Computed values

NiMnN2 (I-42d, tetragonal); rSCAN; calculated bandgap 0.0 eV
scheelite-type CaMoO4 (I41/a), +0.8% biaxial strain in the (100) plane; HSE06; calculated bandgap 5.0 eV [measured: unstrained CaMoO4 (I41/a): band gap 3.87 eV (powder, optical band gap)]
ordered Cd0.75Hg0.25Se0.25S0.75 (Imm2, orthorhombic); r²SCAN; electron effective mass m* 0.09 m_0
PtWS2Se2 (Cm, monoclinic); rev-vdW-DF2; formation energy per atom -0.3 eV/atom
ordered Sr0.5Ca0.5Ti2O5 (P1, triclinic); r²SCAN (remark: doubtful); reciprocal of the direction-averaged inverse hole effective mass 3.771 m_0
TaAuBr6 (R-3, rhombohedral), 4 GPa; r²SCAN; V/N 26 Å³ per atom
Sn4PtIrCaSr (Amm2, orthorhombic), -1% biaxial strain parallel to (001); PET-OMat-S (machine-learned potential); V/N 24 Å³ per atom
rhombohedral lanthanum aluminate (R-3c, rhombohedral), applied [1-100]–[11-20] shear of +3.6%; HSE06 (remark: doubtful); reciprocal of the direction-averaged inverse hole effective mass 1.441 m_0
Ga2Ba2O5 (Imma, orthorhombic); r²SCAN; V/N 14 Å³ per atom
Au6Ge5 (C2/m, monoclinic); PBEsol; mean radius of the first coordination shell around the germanium site 2.862 Å
SnAsSe (Pnna, orthorhombic); HSE06; calculated direct band gap 2.053 eV
ordered ZnTe0.25S0.25Se0.5 (Cm, monoclinic); Stillinger-Weber (force field); isotropic aggregate VS 2.571 km/s; elastic Debye temperature θD 298.8 K
nitronium nitrate (dinitrogen pentoxide); rev-vdW-DF2; calculated bandgap 0.9 eV
VHfS2Se2 (P-3m1, trigonal); rVV10; total magnetic moment per atom 0.2 μ_B/atom
Al5Cu4Mn (P4/mmm, tetragonal); PBEsol; V/N 13 Å³ per atom
Nb2B3 (Cmcm); PBEsol; formation energy per atom -0.8 eV/atom